Calculated properties

formula & space group & case & measured & functional & result \\
\hline
InS (indium(II) sulfide) & #221 & - & - & SCAN & DOS near E$_F$ (about ±0.2 eV) 0.231 states/eV per atom; mean magnitude of the group velocity on the Fermi surface 11.36 10⁵ m/s \\
Hf$_3$Ti$_3$C$_4$ & #156 & - & - & DFT-LDA & DOS near E$_F$ (about ±0.2 eV) 0.411 states/eV per atom \\
D022 VPd3 & I4/mmm & - & - & LDA+SOC & DOS near E$_F$ (about ±0.2 eV) 0.915 states/eV per atom; maximum local spin moment 0.022 Bohr magnetons \\
Hg2Sn2STe3 & Pmmm & - & - & optB88-vdW & DOS near E$_F$ (about ±0.2 eV) 0.380 states/eV per atom \\
AgIn$_2$Sb & #38 & - & - & DFT-LDA & DOS near E$_F$ (about ±0.2 eV) 0.373 states/eV per atom; mean magnitude of the group velocity on the Fermi surface 7.044 10⁵ m/s \\
Sc$_2$RuCu & Fm$\bar{3}$m, #225 & - & - & r2SCAN+SOC & DOS near E$_F$ (about ±0.2 eV) 0.532 states/eV per atom; mean magnitude of the group velocity on the Fermi surface 5.645 10⁵ m/s \\
Pt$_3$SrB & #99 & - & - & AM05 & DOS near E$_F$ (about ±0.2 eV) 0.355 states/eV per atom \\
ScRuBi$_2$O$_6$ & #123 & - & - & DFT (PBEsol) & DOS near E$_F$ (about ±0.2 eV) 0.376 states/eV per atom; spin polarization P close to the Fermi level -23.90 %; maximum local spin moment 0.825 Bohr magnetons \\
Nb5Se3S & Cm & - & - & DFT-LDA & DOS near E$_F$ (about ±0.2 eV) 0.552 states/eV per atom \\
K2HfTaO6 & P4/mmm & - & - & DFT (PBEsol) & DOS near E$_F$ (about ±0.2 eV) 0.539 states/eV per atom; shear modulus (VRH average) 99.81 GPa; VRH-averaged elastic modulus E 251.0 GPa; elastic tensor component C$_{11}$ 295.7 GPa; elastic tensor component C$_{12}$ 152.1 GPa; elastic tensor component C$_{13}$ 66.26 GPa \\
Ga$_4$Zr$_3$ & #71 & +1% biaxial strain parallel to (001) & - & DFT (PBEsol) & DOS near E$_F$ (about ±0.2 eV) 0.479 states/eV per atom; E(ε) − E(0) 2.547 meV per atom; avg. in-plane stress (+ = tension) 2.426 GPa \\
Ir$_8$Ge & #139 & +2% biaxial strain parallel to (110) & - & DFT (PBEsol) & DOS near E$_F$ (about ±0.2 eV) 1.144 states/eV per atom; E(ε) − E(0) 12.51 meV per atom; avg. in-plane stress (+ = tension) 7.137 GPa \\
Ga$_2$Al$_4$IrCe & #123 & shear strain of +4.5% between the [110] and [001] directions & - & DFT (PBEsol) & DOS near E$_F$ (about ±0.2 eV) 0.909 states/eV per atom; E(ε) − E(0) 7.644 meV per atom; shear stress σ$_s$ 3.021 GPa \\
MnB4 & Pnnm & +1% biaxial strain in the (100) plane & - & DFT (PBEsol) & DOS near E$_F$ (about ±0.2 eV) 0.178 states/eV per atom; spin polarization P close to the Fermi level -19.42 %; maximum local spin moment 0.562 Bohr magnetons; E(ε) − E(0) 2.749 meV per atom; avg. in-plane stress (+ = tension) 7.359 GPa \\
PdPtSi$_2$ & #11 & -1% biaxial strain parallel to (100) & - & SCAN & DOS near E$_F$ (about ±0.2 eV) 0.235 states/eV per atom \\
AlGa$_2$N$_2$P & #156 & 15 GPa & - & r2SCAN meta-GGA & DOS near E$_F$ (about ±0.2 eV) 0.090 states/eV per atom \\
Pd3Al & Fm-3m & - & - & r2SCAN meta-GGA & DOS near E$_F$ (about ±0.2 eV) 0.362 states/eV per atom; mean magnitude of the group velocity on the Fermi surface 6.670 10⁵ m/s \\
PbTe (lead monotelluride) & #139 & - & - & SCAN+rVV10 & DOS near E$_F$ (about ±0.2 eV) 0.083 states/eV per atom \\
AgRu & #221 & - & - & r2SCAN-L & DOS near E$_F$ (about ±0.2 eV) 1.677 states/eV per atom; mean magnitude of the group velocity on the Fermi surface 3.318 10⁵ m/s \\
KGeO & #139 & - & - & r2SCAN meta-GGA & DOS near E$_F$ (about ±0.2 eV) 0.312 states/eV per atom \\
TaZrK$_2$O$_6$ & #225 & +2.25% biaxial strain parallel to (001) & - & DFT (PBEsol) & DOS near E$_F$ (about ±0.2 eV) 0.539 states/eV per atom; E(ε) − E(0) 15.62 meV per atom; avg. in-plane stress (+ = tension) 8.072 GPa \\
Pd$_5$ReGe & #123 & lattice fixed to that of RePd$_5$Si & - & r2SCAN meta-GGA & DOS near E$_F$ (about ±0.2 eV) 0.602 states/eV per atom; spin polarization P close to the Fermi level 61.76 %; maximum local spin moment 2.313 Bohr magnetons \\
CoNbSe$_2$ & #115 & +2.4% biaxial strain parallel to (001) & - & HSE06 hybrid DFT & DOS near E$_F$ (about ±0.2 eV) 0.338 states/eV per atom; spin polarization P close to the Fermi level 35.68 %; maximum local spin moment 1.873 Bohr magnetons \\
Ni3Cu3Ga2 & Pmmm & +3% biaxial strain in the (010) plane & - & r2SCAN meta-GGA & DOS near E$_F$ (about ±0.2 eV) 0.302 states/eV per atom; E(ε) − E(0) 11.69 meV per atom; avg. in-plane stress (+ = tension) 5.019 GPa \\
Fe$_3$Ge & #221 & - & ordered moment 2.2 μB (for Fe, by magnetisation measurements) & DFT-LDA & DOS near E$_F$ (about ±0.2 eV) 1.162 states/eV per atom; mean magnitude of the group velocity on the Fermi surface 1.869 10⁵ m/s; spin polarization P close to the Fermi level -42.30 %; maximum local spin moment 1.853 Bohr magnetons; magnetocrystalline anisotropy energy E$_{MCA}$ (positive favors an easy axis) 0.000 meV per atom; uniaxial magnetocrystalline anisotropy constant K$_u$ (positive for easy axis) 0.000 MJ/m³ \\
Bi$_2$SnHf$_6$ & #189 & - & - & DFT-LDA & DOS near E$_F$ (about ±0.2 eV) 0.445 states/eV per atom \\
CrMn$_2$B$_6$ & #191 & - & - & rSCAN & DOS near E$_F$ (about ±0.2 eV) 0.353 states/eV per atom; spin polarization P close to the Fermi level 48.35 %; maximum local spin moment 2.688 Bohr magnetons \\
BaPdSiGe2 & I4mm & +0.75% biaxial strain in the (001) plane & - & r2SCAN meta-GGA & DOS near E$_F$ (about ±0.2 eV) 0.379 states/eV per atom; E(ε) − E(0) 0.900 meV per atom; avg. in-plane stress (+ = tension) 1.031 GPa \\
Ga$_4$NP$_2$Sb & #156 & - & - & r2SCAN+rVV10 & DOS near E$_F$ (about ±0.2 eV) 0.108 states/eV per atom \\
Ru$_3$Al$_2$NiPt$_4$ & #38 & lattice fixed to that of Pt$_4$NiAl$_2$Co$_3$ & - & r2SCAN meta-GGA & DOS near E$_F$ (about ±0.2 eV) 0.932 states/eV per atom \\
Sn$_2$Hf$_6$As & #189 & - & - & HISS+SOC & DOS near E$_F$ (about ±0.2 eV) 0.264 states/eV per atom \\
Ag2In5 & C2/m & on the lattice of Cu2In5 & - & HSE06 hybrid DFT & DOS near E$_F$ (about ±0.2 eV) 0.332 states/eV per atom \\